First-principles data

WCo7 (space group Fm-3m) / PET-OMat-S (machine-learned potential) / volume: 11.3 Å³/atom
LaMnNP (space group P4/nmm), +1.5% biaxial strain in the (001) plane / DFT-r2SCAN (remark: doubtful) / volume: 15.3 Å³/atom
Zr2InC MAX phase / DFT-r2SCAN / volume: 18.4 Å³/atom
tetragonal MgPd5Al4 (space group No. 123), -2% (100) biaxial strain / DFT-PBEsol / volume: 14.3 Å³/atom
triclinic C14H8Fe2N6O4S4 (space group No. 2) / r²SCAN+D3(BJ) / volume: 12.6 Å³/atom; vs measured: volume = 12.81 Å³/atom (273 K, diffraction)
trigonal ScInAl2O6 (space group No. 164) / SevenNet-l3i5+D3(BJ) (machine-learned potential) / volume: 10.7 Å³/atom
monoclinic Pb2SnHgS4 (space group No. 10) / DFT-PBEsol / volume: 23.8 Å³/atom
gamma′-Ni3Al (space group Pm-3m), -1% biaxial strain in the (001) plane / DFT-r2SCAN / volume: 10.9 Å³/atom